Computed values

Compound & Space group & Case & Theory & Result & measured \\
\hline
AgCu2Sn & P3m1, #156 & - & MACE-MPA-0 (machine-learned potential) & Hill shear modulus 12.24 GPa; isotropic Young's modulus in the Voigt–Reuss–Hill (VRH) scheme 34.71 GPa; C11 80.64 GPa; C12 62.32 GPa; C13 62.91 GPa; C33 101.8 GPa & - \\
ZrHf7Si8 & Pmmm, #47 & keeping the ZrTi7Si8 lattice & DFT-PBEsol & electronic DOS in a window of about ±0.4 eV centered on the Fermi energy 0.377 states/eV per atom & - \\
HfNbTe4 & P2/m, #10 & - & DFT-r2SCAN & electronic DOS in a window of about ±0.2 eV centered on the Fermi energy 0.539 states/eV per atom & - \\
CdZnSeTe & P3m1 & +1% biaxial strain in the (0001) plane, other dimensions held & Stillinger-Weber (force field) & lowest ω_opt(Γ) (< 0 if imaginary) 68.73 cm-1 & - \\
rock-salt hafnium monocarbide & - & +1.12% [001]/[110] shear strain & vdW-DF2 & lowest ω_opt(Γ) (< 0 if imaginary) 379.0 cm-1 & - \\
WMoS2Se2 & P3m1, #156 & - & PBE+D3(BJ) & unit cell dimension a 3.212 Å; cell parameter along the c axis 12.43 Å; crystal density 7.503 g/cc; nearest-neighbor distance averaged over all atoms 2.448 Å; shortest Se–X distance (X in the first shell) 2.521 Å; d_max from Se to its first coordination shell 2.529 Å & - \\
Co7GeSi & P3m1, #156 & - & DFT-PBE & V/N 11.1 Å³/atom & - \\
gamma′-AlNi3 & - & - & WC & electronic DOS in a window of about ±0.2 eV centered on the Fermi energy 0.949 states/eV per atom; average Fermi velocity 2.293 10⁵ m/s; spin polarization P close to the Fermi level -32.59 %; maximum local spin moment 0.196 Bohr magnetons & ordered moment = 0.075 μB (cubic Cu3Au type (L1_2), for Ni, magnetisation) \\